Computed values

1. FeCo4Ni3 in P3m1: PBEsol a 2.452 Å, unit cell dimension c 16.05 Å
2. Cd4SSeTe2 in Pmm2: PBEsol a 4.411 Å, lattice parameter b 8.831 Å, unit cell dimension c 6.197 Å, theoretical density 5.612 g/cm^3, mean nearest-neighbour distance 2.640 Å, mean separation ⟨d⟩ between cadmium and its 4 closest neighbors 2.699 Å
3. Mg2Zn2S3Se in P3m1, Sb substituting for Se (SbSe), on 1 of 4 sublattice sites: PBEsol a 3.944 Å, unit cell dimension c 13.04 Å, mean distance between the dopant and its 4 nearest neighbours 2.552 Å, per-atom volume change ΔV/V_0 1.416 %
4. ordered Ge0.3Si0.7 in P1: r2SCAN a 3.889 Å, lattice parameter b 5.501 Å, unit cell dimension c 10.29 Å
5. NaMnF4 in P21/c: PBE a 5.838 Å, lattice parameter b 5.004 Å, unit cell dimension c 5.929 Å, theoretical density 3.119 g/cm^3, mean nearest-neighbour distance 1.942 Å, angle β between the conventional lattice vectors a and c 108.9 deg; vs observed: a = 5.736, b = 4.892, c = 5.748 Å (single crystal, single-crystal X-ray diffraction, on the paper's own axes)
6. TiTaSi4 in C2, Ga substituting for Si (site 4 of 4), 1 in 20: PBE a 3.561 Å, lattice parameter b 13.78 Å, unit cell dimension c 3.601 Å, mean distance between the dopant and its 8 nearest neighbours 2.641 Å, per-atom volume change ΔV/V_0 0.317 %
7. AgZn2 in P63/mmc, Ga substituting for Zn (6-fold site), 4.17% Ga: r2SCAN (remark: doubtful: differences from other cells or methods may come from unequal k-meshes, smearings or other settings) a 5.058 Å, unit cell dimension c 8.182 Å, mean distance between the dopant and its 6 nearest neighbours 2.565 Å, per-atom volume change ΔV/V_0 0.640 %
8. ordered SnS1.5Se0.5 in Cm: PBE+D3(BJ) a 13.37 Å, lattice parameter b 3.713 Å, unit cell dimension c 6.420 Å, theoretical density 4.895 g/cm^3, mean nearest-neighbour distance 2.606 Å, angle β between the conventional lattice vectors a and c 118.6 deg
9. MgCuSe2 in Pmn21: PBEsol a 4.006 Å, lattice parameter b 6.988 Å, unit cell dimension c 6.533 Å, theoretical density 4.464 g/cm^3, mean nearest-neighbour distance 2.410 Å, smallest interatomic separation 2.358 Å
10. Li4H8O4Br3Cl in Pm: PBEsol a 5.527 Å, lattice parameter b 7.697 Å, unit cell dimension c 5.578 Å, angle β between the conventional lattice vectors a and c 91.05 deg
11. Hf2SSe2Te in Pm: PBE+D3(BJ) a 6.295 Å, lattice parameter b 3.726 Å, unit cell dimension c 6.456 Å, theoretical density 7.399 g/cm^3, mean nearest-neighbour distance 2.635 Å, angle β between the conventional lattice vectors a and c 90.72 deg
12. Zr3GeO8 in I-42m: PBEsol a 5.003 Å, unit cell dimension c 10.43 Å; vs observed: a = 5.005, c = 10.452 Å (diffraction)